- K2PtH4 [P42/mnm]: r²SCAN volume 18.1 Å³/atom
- MgHfPt [Pnma]: r²SCAN volume 18.8 Å³/atom
- Zr3PtCu2Al3 [P-62m]: r²SCAN volume 16.9 Å³/atom
- EuB12H12 [P31c]: r²SCAN volume 9.6 Å³/atom
- Rb6AgI5 [C2/m]: r2SCAN+rVV10 volume 48.3 Å³/atom
- MnSnF6 [Fm-3m]: r2SCAN+U volume 16.9 Å³/atom; vs experiment: MnSnF6 (R-3): volume = 14.93 Å³/atom (diffraction)
- MgRhCuAg [F-43m]: r²SCAN volume 14.5 Å³/atom
- cubic rhodium silicide [P213]: r²SCAN volume 12.8 Å³/atom; vs experiment: RhSi (P21/c): volume = 13.04 Å³/atom (diffraction)
- ordered Cs0.4K0.6H [C2/m]: r2SCAN+rVV10 volume 26.0 Å³/atom
- La2AgGa [P4/mmm]: r²SCAN volume 27.2 Å³/atom
- CsPuTaO6 [Imma]: r²SCAN volume 17.1 Å³/atom
- Sr5Ag2Ga2 [Cmce]: r²SCAN volume 33.5 Å³/atom
- Fr2PuSe3 [C2/m]: r2SCAN+rVV10 volume 37.4 Å³/atom
- ThGa2 [P6/mmm]: r²SCAN volume 22.2 Å³/atom; vs experiment: volume = 22.17 Å³/atom (diffraction)
- Co7Al12 [P-1]: r²SCAN volume 12.9 Å³/atom
- Y8RuIn2 [C2/m]: r²SCAN volume 28.1 Å³/atom